First-principles data

Within DFT-r2SCAN, tetragonal LaPt4Cd in P4/mmm, tetragonal is found to have a volume per atom of 18.2 Å^3/atom.

Within r2SCAN+U, orthorhombic RbCoO2 in Pna2_1, orthorhombic is found to have a volume per atom of 16.4 Å^3/atom.

orthorhombic IrF4 in Fdd2, orthorhombic was studied in DFT-r2SCAN, where its volume per atom equals 12.8 Å^3/atom.

Within DFT-r2SCAN, hexagonal TiNi2Be3 in P6/mmm, hexagonal (spin polarisation off) is found to have a volume per atom of 10.3 Å^3/atom.

Within r2SCAN+rVV10, monoclinic YCF in C2/m, monoclinic is found to have a volume per atom of 14.5 Å^3/atom.

Within r2SCAN+rVV10, tetragonal Fe2OSe in P4/mmm, tetragonal is found to have a volume per atom of 14.2 Å^3/atom.

Measurements on RbSmSe2 (R-3m) find a volume of 31.26 Å³/atom (153 K, diffraction). rhombohedral RbSmSe2 in R-3m, rhombohedral was studied in DFT-PBE, where its volume per atom equals 32.4 Å^3/atom.

Within DFT-r2SCAN, tetragonal YScPt2 in P4/mmm, tetragonal is found to have a volume per atom of 19.4 Å^3/atom.